With DFT (LDA), we obtain for 1T-platinum(IV) selenide (P-3m1) (-1.5% isotropic strain within the (0001) plane) a volume of 19.0 Å³ per atom. Measurements on unstrained PtSe2 (P-3m1) find a volume of 20.18 Å³/atom (diffraction).
Calculations on SnSi2GeO8 (C2) with PET-OMat-S (machine-learned potential) yield a lowest optical phonon at the zone centre (negative if imaginary) of 74.57 cm⁻¹.